Simulation summary

v2-sregTM gives the monoclinic AgInSn3 (001) surface in No. 12 (film thickness 11.6 Å) a work function φ of 4.07 eV.
GGA-PBEsol predicts that cubic TiRuRhZn in No. 216 has a lowest optical-branch frequency at the BZ center (negative for an imaginary mode) of 183.6 cm^-1.
GGA-PBEsol predicts that Pt substituting for Cu in TiCo4Cu in F-43m (1 in 4) has a lattice parameter along the a axis of 6.530 Å, an average distance from the impurity site to the 16 nearest atoms of 2.747 Å and a per-atom volume change ΔV/V0 of 1.154 %.
r2SCAN meta-GGA gives a Cl_Se center (next to 2 Mo and 1 Sn) in a sheet of SnMoSe4 (1 in every 24 substituted) a calculated ε(lowest unoccupied) − ε(highest occupied) of 0.000 eV.
HSE06 hybrid DFT gives the rhombohedral Ru (0001) surface in No. 166 (film thickness 4.3 Å) a calculated Eg of 0.00 eV. In the lab, bulk Ru (P63/mmc) shows a band gap of 0 eV (a metal, no gap).
MS-PBEl gives orthorhombic W2RuCuAl4 in No. 25 a density of states within about 0.4 eV of the Fermi energy of 0.515 states/eV per atom.
PET-OMat-S (machine-learned potential) gives tetragonal NbMo2 in No. 139 (remark: without LO-TO splitting) a highest phonon wavenumber at q = 0 (without LO–TO splitting) of 254 cm^-1.
HSE06 hybrid DFT gives Sn substituting for In in D019 Ti3In in P63/mmc (1 in 6) a density of states within about 0.4 eV of the Fermi energy of 0.593 states/eV per atom.